Simulation summary

compound	symmetry	system	method	result	experiment
Li5GeSi	R3m	-	PBEsol with the coupling to phonons	Sommerfeld constant γ 2.99 mJ/(mol K²)	-
CsAu	Pm-3m	carriers: holes	a thermal average over PBEsol's bands (fitted to HSE06's, with spin-orbit coupling)	HSE06 hole conductivity mass m*_cond 0.157 mₑ	-
Sc2NiIrH	P4/mmm, tetragonal	element: H	a learned potential, harmonic, on a structure that the potential relaxed and DFT didn't	MLIP-predicted lowest ω_opt(Γ) (< 0 if imaginary) 110 cm⁻¹; highest Γ-point phonon frequency without LO-TO splitting (machine-learning potential) 1623 cm⁻¹; MLIP-predicted frequency of the softest cell-doubling mode (negative for an unstable mode) 64 cm⁻¹; largest imaginary phonon frequency from a machine-learning potential (given as negative, 0 if none) 0 cm⁻¹; maximum phonon frequency (machine-learning potential) 1662 cm⁻¹; mean phonon frequency ⟨ω⟩ (MLIP) 354 cm⁻¹	-
UB6	Pm-3m	compare: mixture	RPBE	RPBE equilibrium volume 9.81 A^3/atom; E_form (GGA-RPBE) -0.302 eV atom⁻¹; largest atomic magnetic moment calculated with the RPBE functional 2.29 μB	-
La2ZnO4	I4/mmm	Sr on La's site	a hydrogen-like model (on r2SCAN's band mass)	acceptor ionization energy 0.02 eV; deepest defect level measured from the nearest band edge 0.02 eV	-
Na2BeSiSe4	I-42m	-	r²SCAN	calculated band gap 2.8 eV	-
AlSnO(BO3)	Pnma, orthorhombic	-	r2SCAN+rVV10	calculated band gap 2.9 eV	band gap = 3.69 eV (powder, UV/Vis diffuse reflectance)
Cs2WO4	Pnma, orthorhombic	-	r²SCAN	atomic volume 23 A^3/atom	-
δ-YH2	-	-	phonons alone in r2SCAN, at 300 K	electronic mean free path ℓ at T = 300 K calculated with r²SCAN 9.5 nm	-
LuAlSi	Cmcm, orthorhombic	-	r²SCAN	unscreened plasma frequency ωp from the r²SCAN functional 4.52 eV; r2SCAN resistivity of a square wire of width 8 nm at 300 K 23.8 μΩ cm; electrical resistivity due to phonon scattering at 77 K, calculated with Ziman's formula and the r2SCAN functional 1.82 μΩ cm; r2SCAN phonon-limited TCR at 300 K 0.39 % per K; Drude relaxation time at 300 K (r2SCAN) 16.5 fs; resistivity ratio of the least conductive to the most conductive direction at the r2SCAN level 2.47	-
Zn2SbBF4	P212121, orthorhombic	-	r2SCAN+rVV10	atomic volume 18 A^3/atom	-
NaYCo2O4	P4/mmm, tetragonal	-	r²SCAN	D_calc 5.41 g cm⁻³; ΔE vs. competing phases 193 meV atom⁻¹; E_coh 5.21 eV atom⁻¹	-